DFT (PBEsol) run on rutile tin(IV) oxide [P42/mnm] finished: bulk elastic modulus = 190 GPa; vs experiment: bulk modulus = 212.3 GPa (single crystal, 298 K, ultrasonic pulse superposition)
DFT (PBEsol) run on BeO [P42/mnm], +1.5% shear strain between [100] and [001] finished: bulk elastic modulus = 206 GPa; vs experiment: unstrained BeO (P63mc): bulk modulus = 220 GPa